## WCl3Br (C2/m, No. 12), under 2 GPa
rev-vdW-DF2 results
cell volume per atom: 22 Å³/atom

## Cu4Zn2SiGeS8 (C2), +2% uniaxial strain along [010]
DFT-PBEsol results
cell volume per atom: 18 Å³/atom

## C15 TaCo2 (Fd-3m)
EAM (force field) results
cell volume per atom: 13 Å³/atom
measured: volume 12.59 Å³/atom (diffraction)

## Pt2NiAgCu8 (P2/m, No. 10)
DFT-PBEsol results
cell volume per atom: 12 Å³/atom

## ScBN2 (C2/m, No. 12)
DFT-PBEsol results
cell volume per atom: 9 Å³/atom

## Pb4CdTe5 (C2/m, No. 12), under 6 GPa
DFT (r2SCAN) results
cell volume per atom: 30 Å³/atom

## CoNiSn (P-62m, No. 189)
DFT-PBEsol results
cell volume per atom: 14 Å³/atom
measured: CoNiSn (P63/mmc): volume 12.76 Å³/atom (diffraction)

## BeHgZn2Se4 (R3m, No. 160)
PET-OMat-S+D3(BJ) (machine-learned potential) results
cell volume per atom: 23 Å³/atom

## Y3FeAl5 (P-62m, No. 189)
hybrid DFT (HSE06) results
remark: not the ground state; doubtful
cell volume per atom: 21 Å³/atom

## In3PAs2 (Imm2), +1.6% biaxial strain in the (001) plane
DFT-PBEsol results
cell volume per atom: 28 Å³/atom

## ScB3N4 (Amm2, No. 38), ordered, space group Imm2
DFT (LDA) results
cell volume per atom: 8 Å³/atom

## YGa (Cmcm), -1% uniaxial strain along [100]
hybrid DFT (HSE06) results
cell volume per atom: 24 Å³/atom
measured: unstrained YGa (Cmcm): volume 23.79 Å³/atom (diffraction)

## HfZr2O (C2, No. 5), under 12 GPa
DFT-PBEsol results
cell volume per atom: 16 Å³/atom

## TiRh2Al5 (Cm, No. 8)
r2SCAN+rVV10 results
cell volume per atom: 15 Å³/atom

## Hf4Ti2SiGe3 (Amm2), +2.4% uniaxial strain along [100]
DFT-PBEsol results
cell volume per atom: 18 Å³/atom

## Sn3Si5C8 (P3m1, No. 156)
r2SCAN+rVV10 results
cell volume per atom: 13 Å³/atom